Simulation summary

crystal  symmetry  case  measured  functional  result
D022 VPt<sub>3</sub>  I4/mmm  -3% uniaxial strain along [110]  unstrained VPt3 (I4/mmm): saturation moment per atom 0.025 μB (4.2 K, high-field magnetization to 150 kOe)  optB88-vdW  magnetization M 0.15 μB per atom
strontium gallium aluminum arsenide (SrGaAl<sub>2</sub>As)  P3m1  -  -  r²SCAN  DOS within ~0.2 eV of E<sub>F</sub> 0.192 states/eV per atom